Calculated properties

At the r2SCAN meta-GGA level, ZrV₄Mn₅ (P4/mmm) shows a distance between the nearest vanadium and manganese atoms of 2.54 Å and a distance between the nearest zirconium and manganese atoms of 2.96 Å.
According to r²SCAN+rVV10, In₂SnBi (P4/mmm) has a colour parameter L* of 91, a CIELAB red-green coordinate a* of -2, a CIE b* of -1 and a C*_ab of 2.
According to r²SCAN+rVV10, Ba₂AgAu₃Bi₄ (P4̄m2) has a colour parameter L* of 75, a CIELAB red-green coordinate a* of 0.00, a CIE b* of 1 and a C*_ab of 1.
At the r²SCAN+rVV10 level, BaZnS₂ (Pnma) shows a ∂E_g/∂p of -61.5 meV/GPa, a computed band gap volume deformation potential of 2.93 eV, a computed slope of the minimum direct gap vs. ln(V/V_0) of 2.89 eV and a B of 47.6 GPa.
According to r2SCAN meta-GGA, CaTaIr₂ (P4/mmm) has a formation energy per atom of -0.56 eV/atom.
According to r²SCAN+rVV10, K4CdCl6 (R-3c) has an average electron effective mass of 0.54 mₑ.
According to r2SCAN meta-GGA, Ba₂CuGeSi₂ (Fmmm) has an elastic constant C11 of 130 GPa, an elastic constant C12 of 25.7 GPa, an elastic constant C13 of 24.1 GPa, an elastic constant C22 of 103 GPa, an elastic constant C23 of 23.7 GPa and an elastic constant C33 of 130 GPa.
At the r2SCAN meta-GGA level, Ti₂WGa₂ (P4/mbm) shows an average volume per atom of 15.6 Å³ per atom.
According to r2SCAN meta-GGA, AgPd₂Te₂ (C2/m) (remark: metallic, and in good metals electrons carry most of the heat) has a ratio of bulk modulus to shear modulus of 4.94, a longitudinal speed of sound of 2.73 km/s, a transverse wave speed c_T of 1.09 km/s, a v_m of 1.24 km/s, a characteristic Debye temperature Θ of 131 K and a minimum phonon thermal conductivity of 0.35 W/mK.
According to r2SCAN meta-GGA, ZrPd₃In₂ (P3̄m1) has a wavelength of the dip in R(λ) of 520 nm and a dip reflectivity R_dip of 42 %.
According to r²SCAN+U+rVV10, Cs2NaVBr6 (Fm-3m) has a distance between the nearest vanadium and bromine atoms of 2.55 Å, a distance between the nearest sodium and bromine atoms of 2.86 Å and a distance between the nearest cesium and bromine atoms of 3.83 Å.
At the r2SCAN meta-GGA level, ZrPd₂Cu (Pmmn) shows an absorptive part of the interband relative permittivity at 0.5 eV of 28, an absorptive part of the interband relative permittivity at 0.75 eV of 28, an absorptive part of the interband relative permittivity at 1 eV of 20, an absorptive part of the interband relative permittivity at 1.25 eV of 16, an absorptive part of the interband relative permittivity at 1.5 eV of 16 and an absorptive part of the interband relative permittivity at 2 eV of 20.
At the r2SCAN meta-GGA level, MnRh₅Pt₂ (I4/mmm) shows a resistivity–mean free path product along the worst axis of 9.44 ×10⁻¹⁶ Ω m².
At the r2SCAN meta-GGA level, CuZnSe₂ (P3m1) shows an unscreened intraband plasma energy of 3.28 eV, a smallest principal value of unscreened ħω_p of 2.72 eV, a position of the lowest plasmon resonance of 1.90 eV, a width of the transparent window on the high-energy side of the plasmon of 0.10 eV, a solar absorptivity of the opaque material of 57 % and a T_lum (film thickness 10 nm) of 89 %.
At the r2SCAN meta-GGA level, KYP₂S₆ (P1̄) shows a per-atom electron population of the occupied K(3p) states of 6.0, an occupied K 3p band center relative to the valence band maximum of -12.58 eV, a per-atom electron population of the occupied Y(4d) states of 1.6, a per-atom electron population of the occupied P(3p) states of 2.9, a per-atom electron population of the occupied S(3p) states of 4.6 and an occupied S 3p band center relative to the valence band maximum of -2.14 eV.
According to r2SCAN meta-GGA, Cr₂V₄S₉ (C2/c) has a chromium site moment of 2.83 Bohr magnetons.
According to r²SCAN+U, LiLa₂FeO₆ (R3̄) has an elastic constant C11 of 190 GPa, an elastic constant C12 of 87.1 GPa, an elastic constant C13 of 86.5 GPa, an elastic constant C33 of 268 GPa, an elastic constant C44 of 80.8 GPa and an elastic constant C14 of 9.4 GPa.
According to r2SCAN meta-GGA, LaIn(PO4)2 (P-3) has a ∂E_g/∂p of 31.5 meV/GPa, a computed band gap volume deformation potential of -1.30 eV, a computed slope of the minimum direct gap vs. ln(V/V_0) of -1.64 eV and a B of 41.2 GPa.
According to r2SCAN meta-GGA, 3R-CaSi₂ (R3̄m) has a distance between nearest silicon atoms of 2.41 Å and a distance between the nearest calcium and silicon atoms of 3.09 Å.
According to r²SCAN+U+rVV10, PaVI₆ (P3̄1m) has a width of the fully spin-polarized energy window below the VBM of 1.30 eV and a fully spin-polarised energy range at the bottom of the conduction band of 0.25 eV.
According to r2SCAN meta-GGA, Mn₂Au₆In (C2/m) has a ⟨q_Bader⟩(Mn) of 1.04 e, a ⟨q_Bader⟩(Au) of -0.49 e and a ⟨q_Bader⟩(In) of 0.89 e.
According to HSE06 hybrid DFT, cubic perovskite CsCdCl₃ has a computed VBM–CBM gap of 3.18 eV. Experimentally, CsCdCl3 (P63/mmc) has an optical gap of 4.75 eV (optical absorption).
According to r²SCAN shifted to the HSE06 gap, BaCr₂AsO₁₀ (P1̄) has a direct absorption onset at α = 1 μm⁻¹ of 4.12 eV, a computed absorption threshold measured from the band-gap energy of 0.04 eV, a direct absorption onset at α = 10 μm⁻¹ of 4.35 eV, a direct absorption coefficient at 589 nm of 0.00 per μm and a theoretical maximum power conversion efficiency of a 0.5 μm thick solar cell from direct absorption of 0.0 %.
At the r2SCAN meta-GGA level, MgTi₂Pd₉ (P4/mmm) shows a wavelength of the dip in R(λ) of 510 nm and a dip reflectivity R_dip of 59 %.
At the r2SCAN meta-GGA level, IrPt4 (R-3m) shows an unscreened intraband plasma energy of 7.06 eV, a smallest principal value of unscreened ħω_p of 5.99 eV, a quasi-static Q_LSPR (−ε_1/ε_2) at 633 nm of 1.1, a solar absorptivity of the opaque material of 18 %, a T_lum (film thickness 10 nm) of 15 % and a width of the hyperbolic frequency range of 0.00 eV.
According to r²SCAN+U, Sr₂Fe₃Sb(PO₄)₆ (R3) has a bulk elastic modulus of 58 GPa.
According to r2SCAN meta-GGA, La₃Zn₁₁ (Immm) has an electronic DOS at the Fermi energy of 0.49 per eV per atom.
At the r2SCAN meta-GGA level, argyrodite-type Ag₈TiS₆ shows an elastic constant C11 of 59.3 GPa, an elastic constant C12 of 46.1 GPa, an elastic constant C13 of 46.6 GPa, an elastic constant C22 of 59.0 GPa, an elastic constant C23 of 49.0 GPa and an elastic constant C33 of 61.8 GPa.
According to r²SCAN+U, Li2PbPuCl8 (P-1) has a formation energy per atom of -1.85 eV/atom.
According to HSE06 hybrid DFT, BaYCuSe3 (P21/m) has a computed VBM–CBM gap of 1.48 eV.
According to r²SCAN shifted to the HSE06 gap, Na₂CuF₄ (P2₁/c) has an index of refraction at 33° to the a-axis for a wavelength of 589 nm of 1.38, a RI at 589 nm (36° from the c axis) of 1.43 and an index of refraction for b-polarized light (589 nm) of 1.43.
According to r2SCAN meta-GGA, Y₄Cu₆MnS₁₀ (P1̄) has an elastic constant C44 of 43.3 GPa, an elastic constant C55 of 36.5 GPa, an elastic constant C66 of 46.5 GPa, an elastic constant C14 of 4.4 GPa, an elastic constant C15 of 3.5 GPa and an elastic constant C16 of 0.8 GPa.